First-principles data

Q: What does r2SCAN give for CuIrZr (#63) (under an applied pressure of 20 GPa) (remark: without LO-TO splitting)?
A: The highest-frequency Γ mode without LO–TO splitting is 273 cm-1.

Task: estimate the WC result for Bi2AgAsS2 (#119) (under an applied pressure of 1 GPa).
Answer: density of electronic states g(E) within roughly 0.2 eV on either side of the Fermi level 0.275 states/eV per atom

Task: estimate the r²SCAN0 result for VAlGaInAs4 (#6) (ε_[100] = +0.8%, uniaxial).
Answer: maximum local spin moment 2.010 μ_B, strain energy 0.449 meV/atom and longitudinal stress in uniaxial tension (+) or compression (−) 0.740 GPa

Q: What does r2SCAN give for Zn2Au3 (#139)?
A: The density of electronic states g(E) within roughly 0.2 eV on either side of the Fermi level is 0.239 states/eV per atom.

Task: estimate the vdW-DF3-opt2 result for SnPb2STe2 (#156) (-0.8% equibiaxial strain in (0001)).
Answer: strain energy 0.899 meV/atom and average of the two in-plane principal stresses (tension taken as positive) -0.561 GPa

Q: What does PBEsol give for ordered YCo2Al0.5Ga1.5 (#38)?
A: The cell volume per atom is 15.6 Å^3/atom.

Q: What does rVV10 give for V2MoS6 (#148) (ε_[11-20] = +1.6%, uniaxial)?
A: The cell volume per atom is 18.0 Å^3/atom.

Task: estimate the HSE06 result for Si6CSn2Ge3 (#5) (+1.6% equibiaxial strain in (001)).
Answer: calculated lowest direct bandgap 0.464 eV

Q: What does LDA give for CrTi2 (#63) (under an applied pressure of 8 GPa)?
A: The density of electronic states g(E) within roughly 0.2 eV on either side of the Fermi level is 1.236 states/eV per atom.

Task: estimate the r²SCAN+rVV10 result for PbSbO2I (P21/m).
Answer: formation energy from the elements -1.32 eV per atom

Q: What does vdW-DF3-opt1 give for β-copper(I) iodide (#164)?
A: The cell volume per atom is 25.4 Å^3/atom.
Measurements on CuI (F-43m) find a volume of 29.08 Å³/atom (diffraction).

Q: What does r2SCAN give for Na2K2GeO4 (#12) (same cell size and shape as K2Na2SnO4)?
A: The calculated band gap is 1.15 eV.

Q: What does PET-OMAD-S (machine-learned potential) give for RhTiSc (#189)?
A: The shear modulus (VRH average) is 29.51 GPa, the VRH Young's modulus is 81.76 GPa, the elastic tensor component C11 is 158.2 GPa, the elastic tensor component C12 is 117.9 GPa, the elastic tensor component C13 is 91.00 GPa and the elastic tensor component C33 is 157.2 GPa.

Task: estimate the mBEEF result for RuTa3 (#63).
Answer: density of electronic states g(E) within roughly 0.2 eV on either side of the Fermi level 0.474 states/eV per atom

Task: estimate the PBEsol+DMFT result for Nb3N (#167).
Answer: highest long-lived on-site d-electron moment in the paramagnetic (PM) phase 0.102 μ_B, maximum short-time (τ = 0) d-shell moment 1.706 μ_B and quasiparticle mass enhancement factor m*/m_b 1.115

Q: What does MACE-MPA-0 (machine-learned potential) give for Zr3NiO (Cmcm) (-1% biaxial strain in the (001) plane)?
A: The strain energy is 2.028 meV/atom and the average of the two in-plane principal stresses (tension taken as positive) is -1.973 GPa.

Task: estimate the HSE06 result for ZnHfS3 (R-3c).
Answer: orientationally averaged effective hole mass (harmonic average) 0.396 m₀, shear modulus (VRH average) 41.23 GPa, VRH Young's modulus 107.9 GPa, highest zone-center phonon frequency of the computed cell 396.4 cm-1, ν_VRH 0.309 and longitudinal wave velocity of the polycrystalline aggregate 5.264 km s⁻¹

Task: estimate the r²SCAN-L result for Nb4InC2S (P-6m2).
Answer: calculated band gap 0.00 eV

Q: What does r2SCAN give for dicobalt carbide (Co2C) (#58)?
A: The cell volume per atom is 8.9 Å^3/atom.
Experimentally, it has a volume of 9.38 Å³/atom (diffraction).

Q: What does LDA give for SrRhP (P-6m2)?
A: The density of electronic states g(E) within roughly 0.2 eV on either side of the Fermi level is 0.865 states/eV per atom.

Q: What does optB86b-vdW give for Fr2PdH6 (Fm-3m) (at 4 GPa)?
A: The cell volume per atom is 17.0 Å^3/atom.

Q: What does PET-OMat-S (machine-learned potential) give for D019 Co3W ((0001) in-plane biaxial strain of -3%, no out-of-plane cell relaxation)?
A: The strain energy is 44.77 meV/atom and the average of the two in-plane principal stresses (tension taken as positive) is -22.67 GPa.

Task: estimate the PBEsol result for ordered Mg0.75Zn0.25O (#25) (under an applied pressure of 8 GPa) (remark: without LO-TO splitting).
Answer: highest-frequency Γ mode without LO–TO splitting 585 cm-1

Q: What does LDA (VWN) give for W2PtCoP4 (#164) (same cell size and shape as CoNiW2P4)?
A: The density of electronic states g(E) within roughly 0.2 eV on either side of the Fermi level is 0.298 states/eV per atom.